According to GW (G₀W₀@HSE06), Ga₂AlN₃ in P3m1 ((0001)-plane biaxial strain: -2%) has a theoretical min. direct gap of 4.467 eV. When Ga2AlN3 (alloy, P63mc) is measured, the band gap is 4.09 eV (film, photoluminescence peak).

According to DD-RSH-CAM, CO₂ in Pnma (under 1.5 GPa) has a theoretical E_g of 12.14 eV.

According to r2SCAN+rVV10, WSnS₂Se₂ in R3m (under 4.5 GPa) has a DOS within ~0.2 eV of E_F of 0.133 states/eV per atom.

At the DFT-LDA level, SnGeO₃ in P2₁/m shows a harmonic average of the effective mass of holes over crystal directions of 1.407 mₑ.

At the RPA@PBEsol level, WRhNi₂ in P4/mmm (remark: doubtful: it includes the strain energy of another functional's geometry) shows an enthalpy of formation of 0.00 eV/atom.

According to DFT (PBEsol), Zr₄TaC₅ in I4/m has a volume of 12.3 Å^3/atom.

At the PET-OMat-S (machine-learned potential) level, CrRhNi₆ in P4/mmm shows a Debye temperature Θ_D from the average sound velocity of 451.7 K.

At the r2SCAN meta-GGA level, BaLa₂Co in R3̄m shows a volume of 37.6 Å^3/atom.

According to SOGGA, Nd₂Co₂Al in Immm (under 10 GPa) (remark: doubtful: the average over energy may be far from the value at the Fermi level itself, and can even change the other way) has a DOS within ~0.2 eV of E_F of 2.927 states/eV per atom.

At the r2SCAN+D3(BJ) level, SnTiPtSe₆ in P3̄1c shows an E − E(P312 ordering) of -3.348 meV/atom.

At the r2SCAN meta-GGA level, In₄PAsSb₂ in C2 shows an E − E(P4̄m2 ordering) of -5.869 meV/atom.

According to SevenNet-l3i5 (machine-learned potential), LaIrSbO₆ in P312 has an elastic stiffness coefficient c44 of 49.11 GPa, a VRH Poisson's ratio of 0.363, a v_L (polycrystal) of 5.259 km s⁻¹, an aggregate shear-wave velocity V_S of 2.441 km s⁻¹ and a Debye temperature Θ_D from the average sound velocity of 337.3 K.

At the SOGGA level, Ge₄Sn₄S₂Te₅Se in P2/m ((001)-plane biaxial strain: +3%) shows a volume of 25.9 Å^3/atom.

According to HSE06 hybrid DFT, CaReF6 in R-3 (-1.6% uniaxial strain along [0001]) (remark: doubtful: the cell may not be fully relaxed) has a photon energy at which the absorption coefficient reaches 10 μm⁻¹ of 8.137 eV, a reflectance at 589 nm of 3.038 %, an optical constant n at 589 nm of 1.422, an optical constant n at 193 nm of 1.538 and a k at 193 nm of 0.016.

According to SCAN0, Mg₂STe in Pmc2₁ has a theoretical min. direct gap of 4.093 eV.

At the r2SCAN meta-GGA level, Ni₂Mo₃O₈ in P6₃mc ((0001)-plane biaxial strain: -2%) (remark: doubtful: this method may have relaxed the cell to another structure than the given one) shows a magnetization M of 0.31 μB per atom.

At the vdW-DF2 level, ScCuAl₄Ge₂ in R3̄m ([0001], [112̄0] shear strain component = +3.6%) shows a DOS within ~0.2 eV of E_F of 0.212 states/eV per atom.

According to r2SCAN+D3(BJ), α-As2Te3 in C2/m (+1% uniaxial strain along [001]) has a ΔE vs. the undeformed cell of 0.305 meV/atom and a uniaxial stress (tension positive) of 0.361 GPa.

According to r2SCAN meta-GGA, SrMgAl3 in I-4m2 has an elastic stiffness coefficient c33 of 117.9 GPa, an elastic stiffness coefficient c44 of 49.28 GPa, a VRH Poisson's ratio of 0.186, a v_L (polycrystal) of 6.261 km s⁻¹, an aggregate shear-wave velocity V_S of 3.888 km s⁻¹ and a Debye temperature Θ_D from the average sound velocity of 445.4 K.

At the HSE06+D3(BJ) level, C₄H₁₀S in P1 shows a conduction-band effective mass of 1.00 mₑ.

At the r2SCAN meta-GGA level, Au₂SnBi in P3̄m1 shows a DOS within ~0.4 eV of E_F of 0.393 states/eV per atom and an E − E(P3m1 ordering) of 0.490 meV/atom.

According to MACE-MPA-0 (machine-learned potential), Cd₅Pb₃S₇Te in Cm has a volume of 30.0 Å^3/atom.

According to SevenNet-0 (machine-learned potential), InGaAlSb₃ in Cm (+3% strain along [001], no Poisson relaxation) (remark: without LO-TO splitting) has a highest optical phonon frequency at Γ of 273 cm⁻¹.

According to DFT (PBEsol), Ca₃MnN₃ in Cmcm (remark: not the ground state) has a volume of 14.9 Å^3/atom.

At the HSE06 hybrid DFT level, Nb₆MoPd in Cmmm shows a DOS within ~0.2 eV of E_F of 0.544 states/eV per atom.

According to HSE06 hybrid DFT, In3AlAs2Sb2 in P-4m2 (+1.2% uniaxial strain along [100]) has a theoretical E_g of 0.50 eV.

At the DFT (PBEsol) level, chalcopyrite CuBS₂ ((100)-plane biaxial strain: -0.8%) shows a harmonic average of the effective mass of holes over crystal directions of 0.594 mₑ, a ΔE vs. the undeformed cell of 1.097 meV/atom and an average in-plane stress (tensile positive) of -1.471 GPa.

At the r2SCAN+D3(BJ) level, SnF₄ in C2/c shows a mean distance d_avg of the 4 nearest atoms from the Sn site of 2.080 Å.

At the DFT (PBEsol) level, Rb₄IrS₄ in C2/m (at the lattice parameters of Cs₄IrS₄) shows a v_L (polycrystal) of 2.288 km s⁻¹, an aggregate shear-wave velocity V_S of 1.284 km s⁻¹ and a Debye temperature Θ_D from the average sound velocity of 131.0 K.

According to r2SCAN+D3(BJ), PtNO₂F₆ in Cmmm (under 4 GPa) has a longest center-to-vertex distance in the O coordination polyhedron of 1.130 Å and a volumetric strain of -9.496 %.

At the HSE06 hybrid DFT level, GdSH in P4/nmm shows a magnetization M of 2.33 μB per atom.

At the MACE-MPA-0 (machine-learned potential) level, Mg2La3In in Cmmm shows a compression modulus of 42 GPa.